Computed values

When Sr2ScMn3O7 (Pmmm) is calculated with PBE+U, the lattice constant a is 3.748 Å, the lattice constant b is 3.977 Å and the lattice constant c is 11.64 Å.

When AuGa2 (Fm-3m) is calculated with PBEsol, the volume is 19 Å³/atom. In the lab, AuGa2 (Fm-3m) shows a volume of 18.57 Å³/atom (diffraction).

When ordered Sc0.5Ga0.25Al0.25N (Cm) is calculated with LDA, the electron effective mass is 0.40 m_e.

When elpasolite Cs2LiYCl6 (Fm-3m) (-1% (110) biaxial strain) is calculated with PBE, the density is 3.232 g/cm³, the mean distance to the nearest neighbour is 2.848 Å, the shortest distance from Y to its first shell of neighbours is 2.641 Å, the longest distance from Y to its first shell of neighbours is 2.643 Å and the strain normal to the (110) plane is 0.757 %. Measurements on unstrained Cs2LiYCl6 (Fm-3m) find a density of 3.31 g/cm³.

We ran PET-OMAD-S (machine-learned potential) on TiGe (P63/mmc) and found that its bulk modulus is 89 GPa.

We ran BLYP on IrPd2Au3 (C2/m) (-1.6% (100) biaxial strain) and found that its volume is 18 Å³/atom.

When ordered BaZr0.5Ti0.5O3 (P4mm) (-3% (110) biaxial strain) is calculated with PBEsol, the lowest optical phonon at the zone centre (negative if imaginary) is -78.11 cm⁻¹.

We ran vdW-DF-cx on Ru4Ge3Sn (R3) (+0.8% biaxial strain in the (0001) plane) and found that its energy relative to the unstrained cell is 1.912 meV/atom and its mean in-plane stress, positive in tension is 2.500 GPa.